Computed values

formula & symmetry & system & functional & result & experiment \\
\hline
NiCu$_3$Al$_2$ & P3m1 & - & r2SCAN & density of states within about 0.4 eV of the Fermi level 0.497 states/eV per atom & - \\
AgCu2SnSe4 & I-42m & - & HSE06 & density of states within about 0.4 eV of the Fermi level 0.449 states/eV per atom & - \\
WV$_2$O$_5$N & Cmm2 & closely spaced dopants & PBEsol & density of states within about 0.4 eV of the Fermi level 0.523 states/eV per atom; spin polarisation near the Fermi level 58.62 %; net spin moment of the cell 5.873 μB; largest spin moment on one atom 1.223 μB; interaction energy of the pair (negative for attraction) 0.103 eV & - \\
Y4PSe2S & P2/m & Br substituting for S, 1 in 4 & PBEsol & density of states within about 0.4 eV of the Fermi level 0.393 states/eV per atom & - \\
Ni$_2$AuSn$_4$ & R-3m & Zn$_{\mathrm{Ni}}$ center, 1 out of 8 & BEEF-vdW & density of states within about 0.4 eV of the Fermi level 0.428 states/eV per atom & - \\
TaIr$_4$Al$_5$ & P4/mmm & Ga$_{\mathrm{Al}}$ center (site 2 of 3), 1 out of 20 & HSE06 & density of states within about 0.4 eV of the Fermi level 0.174 states/eV per atom & - \\
Ba$_2$ZnAl$_2$ & C2/m & - & BEEF-vdW & density of states within about 0.4 eV of the Fermi level 0.762 states/eV per atom & - \\
SrPtAl$_2$ & R-3m & Pt$_{\mathrm{Al}}^{0}$ center, 32 atoms per supercell & HSE06 & density of states within about 0.4 eV of the Fermi level 0.418 states/eV per atom & - \\
CaPt$_2$GeSi & P4/nmm & Pt$_{\mathrm{Si}}^{0}$ center, 30 atoms per supercell & mTASK & density of states within about 0.4 eV of the Fermi level 0.401 states/eV per atom & - \\
A15 Mo3Ge & Pm-3n & - & HSE06 & density of states within about 0.4 eV of the Fermi level 0.405 states/eV per atom & - \\
MgPd$_5$Bi & P4/mmm & - & TM & density of states within about 0.4 eV of the Fermi level 0.496 states/eV per atom & - \\
La$_2$Rh$_3$NiAs$_4$ & P-4m2 & Ge$_{\mathrm{As}}$ center (site 3 of 3), with 6.25% germanium & r2SCAN & density of states within about 0.4 eV of the Fermi level 0.607 states/eV per atom & - \\
V8Co & I4/mmm & - & EV93 & density of states within about 0.4 eV of the Fermi level 1.220 states/eV per atom & - \\
HfPtPd$_2$ & P4/mmm & Cu$_{\mathrm{Pd}}$ center, with 25% copper & HSE06 & density of states within about 0.4 eV of the Fermi level 0.537 states/eV per atom & - \\
CuAl2-type iron digermanide & - & - & r²SCAN+rVV10 & density of states within about 0.4 eV of the Fermi level 0.403 states/eV per atom; spin polarisation near the Fermi level -5.54 %; largest spin moment on one atom 1.845 μB & ordered moment = 1.2 μB (for Fe) \\
Sb$_4$AsTe$_7$ & P-3m1 & P$_{\mathrm{As}}$ center, 1 out of 4 & rVV10 & density of states within about 0.4 eV of the Fermi level 0.394 states/eV per atom & - \\